Calculated properties

Rb2PoI6 (I4/m, No. 87) | SG4 | volume: 44.0 Å³ per atom
HfZr2TiO8 (P-42m), +1% biaxial strain in the (100) plane, other dimensions held | evGW@r2SCAN | calculated band gap: 6.12 eV
cubic strontium fluoride | HSE06+BSE | binding energy of the lowest direct exciton: 1.395 eV | energy of the lowest bright exciton: 7.711 eV | refractive index at 589 nm with excitons: 1.496; vs expt.: refractive index 1.435 (at 750 nm)
PdB (Cmcm) | HISS | volume: 10.2 Å³ per atom
R-Nb2O5 (C2/m), +1% uniaxial strain along [010] | GGA-PBEsol | volume: 14.0 Å³ per atom; vs expt.: unstrained Nb2O5 (C2/m): volume 14.64 Å³/atom (diffraction)
Sn3Si2Ge (Imm2, No. 44), -1% biaxial strain in the (001) plane | HSE06 hybrid DFT | longest distance from Si to its first shell of neighbours: 2.598 Å | strain normal to the (001) plane: 0.828 %
Hf3TaCN3 (Pm-3m) | HSE06 hybrid DFT | volume: 11.5 Å³ per atom
Heusler Rh2CuSn (Fm-3m) | r2SCAN meta-GGA | density: 11.06 g/cm³ | mean distance to the nearest neighbour: 2.665 Å | lattice constant a: 6.154 Å | mean distance from the Sn site to its 8 nearest neighbours: 2.665 Å; vs expt.: a = 6.146 Å (Heusler)
MgCdSeS (Cc, No. 9) | GGA-PBEsol | transverse speed of sound in a polycrystal: 2.004 km/s | elastic Debye temperature: 229.1 K
Ga2BN2P (Imm2, No. 44) | r2SCAN meta-GGA | lattice constant a: 3.207 Å | lattice constant b: 9.318 Å | lattice constant c: 4.673 Å | density: 4.977 g/cm³ | mean distance to the nearest neighbour: 1.790 Å | shortest distance from P to its first shell of neighbours: 1.988 Å
ZnGa2STeSe2 (P1, No. 1) | r2SCAN meta-GGA | formation energy: -0.71 eV per atom
InAlN2 (Pmn2_1, No. 31), +0.8% uniaxial strain along [010] | r2SCAN meta-GGA | energy relative to the unstrained cell: 0.608 meV/atom | uniaxial stress, positive in tension: 2.023 GPa
Pb2Zn2Se3Te (R3m, No. 160), on the lattice of Cd2Zn2Se3Te | GGA-PBEsol | calculated smallest direct gap: 0.902 eV
MgHgZn3Te5 (R3m, No. 160) | MACE-MPA-0 (machine-learned potential) | volume: 32.2 Å³ per atom
V2MoAu (P4/mmm, No. 123) | HSE06 hybrid DFT | elastic constant C13: 157.5 GPa | elastic constant C33: 307.5 GPa | elastic constant C44: 67.52 GPa | Poisson's ratio (Hill average): 0.377 | longitudinal speed of sound in a polycrystal: 5.114 km/s | transverse speed of sound in a polycrystal: 2.272 km/s
BaMn2Sn2 (I4/mmm, No. 139), +0.75% shear strain between [100] and [001] | r2SCAN meta-GGA | magnetic moment: 0.00 μB per atom